Simulation summary

We ran HSE06 on a (11-20) film of Gd₂O₃ (thickness of about 7 Å, with substitution of the outermost Gd by Sc) and found that its calculated bandgap is 4.1 eV. We ran HSE06 on a (010)-oriented surface of SnTiO₃ (space group P2₁/m, #11) (3.7-Å-thick slab) and found that its calculated bandgap is 4.0 eV. Experiment gives bulk SnTiO3 (R-3) a band gap of 1.82 eV (powder, diffuse reflectance). We ran r2SCAN on the (001) surface of Y5GeTe4 (space group I4/m) (6.0 Å film) and found that its calculated bandgap is 0.0 eV. We ran r2SCAN on Ru₃B (space group Cmcm, #63) and found that its calculated bandgap is 0.0 eV. We ran N12-SX on C (space group P6/mmm) and found that its calculated bandgap is 0.0 eV. When C (phase not stated) is measured, the band gap is 5.33 eV (insulating carbon (diamond)). We ran r2SCAN on the (100) surface of Au2CuIn (space group I4/mmm) (6.3 Å film) and found that its calculated bandgap is 0.0 eV. When SrCoNiP₂ (space group I-4m2, #119) is calculated with OFR2, the calculated bandgap is 0.0 eV. We ran HLE17 on a sheet of Hf₂ZrTiSe₈ (space group C2/m, #12) (3L) and found that its calculated bandgap is 0.4 eV.